Crystal & Symmetry & Method & Atomic volume [Å³/atom] & experiment \\
\hline
Na$_{2}$SrZnAs$_{2}$ & Pmc2$_{1}$ & r²SCAN & 23 & - \\
Ni$_{5}$SnAs & P4/mmm & r²SCAN & 13 & - \\
InF & P6$_{3}$/m & r2SCAN+rVV10 & 22 & - \\
ordered Na$_{0.8}$Li$_{0.2}$Bi & P4/mmm & r2SCAN+rVV10 & 27 & - \\
Li$_{4}$CrNbO$_{6}$ & C2 & r2SCAN+U & 9 & - \\
BaHgPaCl$_{6}$ & P$\bar{3}$1c & r2SCAN+rVV10 & 37 & - \\
BaAsSe$_{3}$ & P2$_{1}$/c & r2SCAN+rVV10 & 30 & - \\
MgPdPt$_{3}$ & P2$_{1}$/m & r²SCAN & 15 & - \\
RbPN$_{2}$ & C2/c & r²SCAN & 18 & - \\
RbIrF$_{5}$ & C2/c & r²SCAN & 17 & - \\
Zr$_{5}$Si$_{3}$P & P6$_{3}$/mcm & r²SCAN & 18 & - \\
PdGa3 & Cmcm & r²SCAN & 17 & - \\
SrNi2(AsO4)2·2H2O & C2/m & r2SCAN+U & 10 & - \\
Pd$_{4}$Zn$_{3}$Al & I4/mmm & r²SCAN & 14 & - \\
Ni$_{3}$Rh$_{3}$Cu & P6$_{3}$/m & r²SCAN & 12 & - \\
Rb$_{2}$AgMnS$_{4}$ & Fddd & r2SCAN+rVV10 & 27 & - \\
K$_{2}$PbNiO$_{4}$ & C2 & r2SCAN+U & 16 & - \\
NH$_{4}$Fe(SO$_{4}$)$_{2}$ & R3 & r2SCAN+U+rVV10 & 10 & - \\
Co5GaB2 & Immm & r²SCAN & 10 & - \\
LaFe$_{2}$GeSi & I4mm & r²SCAN & 18 & - \\
Sb$_{7}$O$_{5}$F$_{11}$ & C2 & r²SCAN & 16 & - \\
Ag$_{6}$Zn$_{7}$ & R$\bar{3}$m & r²SCAN & 15 & - \\
Rh$_{2}$IrTe$_{6}$ & C2/m & r²SCAN & 24 & - \\
CsBi$_{3}$S$_{5}$ & Pnma & r2SCAN+rVV10 & 29 & volume 28.82 Å³/atom (diffraction) \\